DFT results

GGA-PBEsol predicts that TaNb11 (space group Immm) (+0.5% biaxial strain in the (010) plane) has a volume per atom of 17.5 Å3/atom. GGA-PBEsol predicts that ZnSnGePAs (space group P1, No. 1) ((001) biaxial strain, ε = +1%) has a volume per atom of 21.8 Å3/atom. HSE06+D3 gives C12H12N2Te2 (space group P-1, No. 2) (1 GPa) a volume per atom of 10.8 Å3/atom. In experiments on C12H12N2Te2 (P-1) at ambient pressure, the volume is 11.63 Å³/atom (93 K, diffraction). DFT-LDA predicts that YNaO2 (space group P6_3/mmc, No. 194) has a volume per atom of 16.3 Å3/atom. Measurements on YNaO2 (C2/c) find a volume of 13.62 Å³/atom (diffraction). BEEF-vdW predicts that HgCd2SSe2 (space group Imm2, No. 44) has a volume per atom of 29.6 Å3/atom. r2SCAN meta-GGA gives PtN2 (space group Pa-3, No. 205) ((001) biaxial strain, ε = +1.6%) a volume per atom of 9.6 Å3/atom. PET-OMAD-S (machine-learned potential) predicts that TiZr3S6Se2 (space group R-3m, No. 166) has a volume per atom of 22.1 Å3/atom. r2SCAN+D3(BJ) gives C10H8N2 (space group P2_1/c, No. 14) a volume per atom of 10.1 Å3/atom. In experiments on it, the volume is 10.67 Å³/atom (100 K, diffraction). r2SCAN+SOC gives SnPb2TeO4Br2 (space group Amm2, No. 38) ((100) biaxial strain, ε = -2.4%) a volume per atom of 19.6 Å3/atom. r2SCAN+rVV10 gives PtVMoS6 (space group Cm, No. 8) (4 GPa) a volume per atom of 16.6 Å3/atom. DFT-LDA predicts that PdTe (space group F-43m, No. 216) has a volume per atom of 25.3 Å3/atom. Experimentally, PdTe (P63/mmc) has a volume of 21.17 Å³/atom (diffraction). PET-OMat-S (machine-learned potential) predicts that Ti3AuIn2 (space group P4/mmm, No. 123) has a volume per atom of 18.5 Å3/atom. GGA-PBEsol gives CuIrCoSn (space group F-43m, No. 216) a volume per atom of 13.8 Å3/atom. r2SCAN meta-GGA predicts that AgPAsN (space group C2) (C2 order with 36% unlike pairs) has a volume per atom of 18.2 Å3/atom. PET-OMat-S (machine-learned potential) gives Ti6In2N (space group P4/mmm, No. 123) a volume per atom of 16.3 Å3/atom. r2SCAN meta-GGA gives Ti4PtNiAl6 (space group Imm2, No. 44) ((001) biaxial strain, ε = +0.5%) a volume per atom of 15.1 Å3/atom.